Calculated properties

r2SCAN+U run on rhombohedral Cu₃MgGeTc₃O₁₂ in #146 finished: shear elastic modulus = 84 GPa, Young's modulus = 222 GPa
DFT-r2SCAN run on trigonal copper gallium germanide (Cu₂GaGe) in #156 finished: crystal density = 7.27 g/cm^3, formation energy with respect to competing phases = 48 meV per atom, atomization energy per atom = 3.67 eV/atom, density of states at the Fermi energy = 0.18 per eV per atom
DFT-r2SCAN run on cubic titanium niobium nitride (TiNb₃N₄) in #221 finished: net spin moment = 0.00 Bohr magnetons per atom
r2SCAN+rVV10 run on Ag4ZnS3 in P21 finished: crystal density = 6.60 g/cm^3, formation energy with respect to competing phases = 30 meV per atom, atomization energy per atom = 3.24 eV/atom
DFT-r2SCAN run on trigonal NbV₃Cr₄Al₄ intermetallic in #164, (11-21)-oriented surface finished: work function Φ = 4.35 eV
DFT-r2SCAN run on BaPbZr2O6 in Imm2 finished: net spin moment = 0.00 Bohr magnetons per atom
DFT-r2SCAN run on CrThN2 in P4/mmm finished: calculated band gap = 0.00 eV
DFT-r2SCAN run on tetragonal barium mercury oxide (BaHgO₂) in #140 finished: atomic volume = 18.7 Å³/atom [experiment: BaHgO2 (P6322): volume 20.59 Å³/atom (diffraction)]